Q: What does r2SCAN give for HfZrGe2O8 [C2/m] (ε_[010] = +0.5%, uniaxial)?
A: The hole mass (harmonic mean over directions) is 1.706 m_e.

Q: What does SevenNet-l3i5 (machine-learned potential) give for SnIn2GeO6 [R3]?
A: The elastic constant C44 is 40.85 GPa, the Poisson's ratio (Hill average) is 0.344, the longitudinal speed of sound in a polycrystal is 5.310 km/s, the transverse speed of sound in a polycrystal is 2.591 km/s and the elastic Debye temperature is 366.2 K.

Task: estimate the TPSS result for Co2RuSi [Fm-3m].
Answer: density of states within about 0.2 eV of the Fermi level 0.834 states/eV per atom, mean Fermi velocity 3.484 10⁵ m/s, spin polarisation near the Fermi level -40.62 % and largest spin moment on one atom 1.481 μB

Q: What does MACE-MPA-0 (machine-learned potential) give for LuAuSn [F-43m] (at a pressure of 3 GPa)?
A: The volume is 24 Å³/atom.
As measured, LuAuSn (F-43m) at ambient pressure has a volume of 23.58 Å³/atom (diffraction).

Q: What does PBEsol give for LiSbS3 [R3c]?
A: The hole mass (harmonic mean over directions) is 0.737 m_e.

Task: estimate the PW91 result for FeCo [Pm-3m] (on the lattice of FePd).
Answer: mean Fermi velocity 4.428 10⁵ m/s and largest spin moment on one atom 2.985 μB
As measured, unstrained FeCo (Pm-3m) has an ordered moment of 2.9 μB (for Fe, ordered alloy, neutron diffraction and magnetometer).

Q: What does PBEsol give for La3Ir4Fe4B6 [Fmm2]?
A: The density is 11.21 g/cm³, the mean distance to the nearest neighbour is 2.222 Å, the lattice constant a is 5.378 Å, the lattice constant b is 9.668 Å, the lattice constant c is 16.79 Å and the mean distance from the Ir site to its 4 nearest neighbours is 2.201 Å.

Q: What does PET-MAD-S 1.6 (machine-learned potential) give for ZrMoN2 [P-6m2]?
A: The lowest optical phonon at the zone centre (negative if imaginary) is 173.4 cm⁻¹.

Task: estimate the rigid-ion Morse (force field) result for Sr2TiZrO6 [I4/m].
Answer: volume 13 Å³/atom

Q: What does PBE+U give for Li4Ti3V2O12 [P-3]?
A: The net moment is 0.1 μB/atom.

Q: What does PBEsol give for In2GaAlO6 [R3] ((0001)-plane biaxial strain: -3%)?
A: The mean in-plane stress, positive in tension is -13.87 GPa.

Q: What does PBE+U give for CaYVO4 [Cmcm]?
A: The lattice constant a is 5.412 Å, the lattice constant b is 12.03 Å and the lattice constant c is 5.451 Å.

Q: What does PET-OMat-S (machine-learned potential) give for Pd2GeSi [P21/m]?
A: The lowest optical phonon at the zone centre (negative if imaginary) is 83.82 cm⁻¹.

Q: What does SevenNet-0 (machine-learned potential) give for Sc3BPb [Pm-3m] (under +4.5% shear between [110] and [001])?
A: The energy relative to the unstrained cell is 1.528 meV/atom and the shear stress is 0.538 GPa.

Task: estimate the PBE+U result for NaNiTaO4 [P4322].
Answer: largest spin moment on one atom 1.800 μB

Q: What does vdW-DF-C09 give for Hf3Zr2CN4 [Immm] (under biaxial strain of +3.6% in the (001) plane, other dimensions fixed)?
A: The density of states within about 0.2 eV of the Fermi level is 0.300 states/eV per atom.

Q: What does PBEsol give for a sheet of GeTe (+2% biaxial strain in its plane) (remark: without LO-TO splitting)?
A: The top optical phonon is 199 cm-1.

Task: estimate the r2SCAN result for ScAlN2 [Cm] ((010)-plane biaxial strain: -0.5%).
Answer: volume 12 Å³/atom

Task: estimate the PET-MAD-S 1.6 (machine-learned potential) result for NbWC2 [Pmm2].
Answer: volume 11 Å³/atom

Q: What does PET-OMat-S (machine-learned potential) give for ZnPt2In3 [R3m]?
A: The lowest optical phonon at the zone centre (negative if imaginary) is 41.93 cm⁻¹.

Task: estimate the r2SCAN result for Ti2N2O [Cmc21] ((100)-plane biaxial strain: -2%).
Answer: lattice constant a 10.21 Å, lattice constant b 5.897 Å, lattice constant c 5.326 Å, density 2.895 g/cm³, mean distance to the nearest neighbour 1.849 Å and shortest distance from N to its first shell of neighbours 1.893 Å

Task: estimate the r2SCAN result for Ru4Ge3Si [R3] (remark: doubtful: it includes the strain energy of another functional's geometry).
Answer: energy of formation -0.4 eV/atom

Task: estimate the WC result for OsAgS3 [R3c] ((0001)-plane biaxial strain: +2%).
Answer: volume 18 Å³/atom

Q: What does LDA give for MgSnZnO3 [P4mm]?
A: The volume is 15 Å³/atom.